S1 Se3 Sn2 (No. 2) by HSE06@PBE -> calculated largest eigenvalue gap in the neighborhood of the Fermi level 1.142 eV, calculated energy of the lowest unoccupied state relative to the highest occupied state 1.142 eV
fcc Cu(311) slab, 14.0 Å slab by rev-vdW-DF2 -> E_vac − EF 4.72 eV [experimental value: work function 4.42 eV ((311) face)]